1. Se (space group R-3m): vdW-DF3-opt1 atomic volume 25.2 Å^3/atom; vs experiment: Se (P21/c): volume = 28.47 Å³/atom (173 K, diffraction)
2. CuAl6 (space group C2/m, monoclinic), external pressure of 5 GPa: r²SCAN atomic volume 14.5 Å^3/atom
3. In3Ga4AlN8 (space group Pm): r²SCAN atomic volume 12.8 Å^3/atom
4. Hf3Zr2N5 (space group C2/m): GGA-PBEsol atomic volume 11.5 Å^3/atom
5. Sr2TaNbN2O4 (space group P4cc): GGA-PBEsol atomic volume 13.0 Å^3/atom
6. TiNiSi2 (space group Cmcm, orthorhombic): r²SCAN atomic volume 13.5 Å^3/atom
7. MgCu2SnTe4 (space group I-42m, tetragonal): PET-OMat-S+D3(BJ) (machine-learned potential) atomic volume 29.3 Å^3/atom
8. h-TiAl2: EAM (force field) atomic volume 17.1 Å^3/atom; vs experiment: volume = 16.09 Å³/atom (diffraction)
9. TlCuBrI (space group P3m1): PET-OMat-S (machine-learned potential) atomic volume 36.7 Å^3/atom
10. Ba2PdCu3Ga4 (space group P-4m2, tetragonal): r2SCAN+SOC atomic volume 21.1 Å^3/atom
11. Ti3Nb3Ge4 (space group Amm2, orthorhombic): r²SCAN atomic volume 16.3 Å^3/atom
12. Zr3B2 (space group P4/mbm, tetragonal): GGA-PBEsol atomic volume 14.7 Å^3/atom
13. MoFe5 (space group P-62m, hexagonal): GGA-PBEsol atomic volume 10.8 Å^3/atom
14. NiCuAl4 (space group C2/m, monoclinic): DFT-LDA atomic volume 13.2 Å^3/atom
15. Cu2AlGaTe4 (space group Pc, monoclinic): HSE atomic volume 27.7 Å^3/atom
16. CaTiBr5 (space group C2/c, monoclinic): HISS atomic volume 31.8 Å^3/atom